DFT results

Q: What does BLYP give for HfTaAg (P4/nmm)?
A: The average volume per atom is 19.9 Å³ per atom.

Task: estimate the optB88-vdW result for hafnium disilicide (P6222).
Answer: average volume per atom 16.4 Å³ per atom
Experimentally, HfSi2 (Cmcm) has a volume of 16.23 Å³/atom (diffraction).